Simulation summary

Within GFN1-xTB (tight binding), In$_4$P$_3$Sb in P$\bar{4}$3m is found to have an average volume per atom of 28.2 Å³/atom.

InAlO$_3$ in C2/m was studied in SevenNet-l3i5 (machine-learned potential), where its average volume per atom equals 12.2 Å³/atom.

Within GGA-PBE, SnSi$_3$ in P3m1 is found to have an average volume per atom of 23.9 Å³/atom.

Cu$_6$BrF$_2$I$_3$ in P31m was studied in GGA-PBEsol, where its average volume per atom equals 21.0 Å³/atom.

Within CHGNet 0.3.0 (machine-learned potential), corundum-type In2O3 in R-3c is found to have an average volume per atom of 13.3 Å³/atom. In the lab, it shows a volume of 12.61 Å³/atom (diffraction).

Within DFT-LDA, Al$_6$Ga$_2$Te$_3$Se$_5$ in Pm is found to have an average volume per atom of 26.3 Å³/atom.

Within r²SCAN, anatase iridium oxide is found to have an average volume per atom of 12.1 Å³/atom. Experiment gives IrO2 (P42/mnm) a volume of 10.68 Å³/atom (diffraction).

LaAlTa2O8 in Cm was studied in r²SCAN, where its average volume per atom equals 14.4 Å³/atom.

AgCuAs2Te2 in Pmn21 was studied in PET-OMat-S (machine-learned potential), where its average volume per atom equals 27.5 Å³/atom.

Within GGA-PBEsol, Al$_3$PAs$_2$ in P3m1 is found to have an average volume per atom of 22.1 Å³/atom.

ZrSn$_3$S$_8$ in C2/m was studied in r2SCAN+D3(BJ), where its average volume per atom equals 23.0 Å³/atom.

CdHgZn$_3$S$_5$ in R3m was studied in GGA-PBEsol, where its average volume per atom equals 21.5 Å³/atom.

Within PET-MAD-S 1.6 (machine-learned potential), Pt2GeSi in Pmc21 is found to have an average volume per atom of 15.8 Å³/atom.

GaAlP$_2$ in R3m was studied in PET-OMat-S+D3(BJ) (machine-learned potential), where its average volume per atom equals 20.2 Å³/atom.

epsilon-titanium hydride in I4/mmm was studied in GGA-PBE, where its average volume per atom equals 7.2 Å³/atom. When it is measured, the volume is 7.25 Å³/atom (diffraction).

Within GGA-PBEsol, c-hafnium oxide is found to have an average volume per atom of 10.5 Å³/atom. When it is measured, the volume is 11.15 Å³/atom (diffraction).

Within MACE-MPA-0 (machine-learned potential), PtTe in R-3m is found to have an average volume per atom of 24.1 Å³/atom. As measured, it has a volume of 22.65 Å³/atom (diffraction).

WGeSi in I4mm was studied in PET-OMat-S (machine-learned potential), where its average volume per atom equals 14.5 Å³/atom.

Within PET-OMat-S (machine-learned potential), InAlSb$_2$ in R3m is found to have an average volume per atom of 33.3 Å³/atom.

RuIr in R$\bar{3}$m was studied in PET-OMAD-S (machine-learned potential), where its average volume per atom equals 13.7 Å³/atom.

Within DFT-LDA, Ca$_3$GeO in Imma is found to have an average volume per atom of 20.0 Å³/atom. In the lab, Ca3GeO (Pm-3m) shows a volume of 21.14 Å³/atom (diffraction).

BaAg$_2$SnSe$_4$ in I222 was studied in GGA-PBEsol, where its average volume per atom equals 27.4 Å³/atom. As measured, BaAg2SnSe4 (I222) has a volume of 27.81 Å³/atom (298 K, diffraction).

Be$_2$SeS in P$\bar{4}$m2 was studied in PBE+D3, where its average volume per atom equals 15.2 Å³/atom.

ZrPtSi in Pnma was studied in PET-OMat-S (machine-learned potential), where its average volume per atom equals 16.5 Å³/atom. As measured, it has a volume of 16.17 Å³/atom (295 K, diffraction).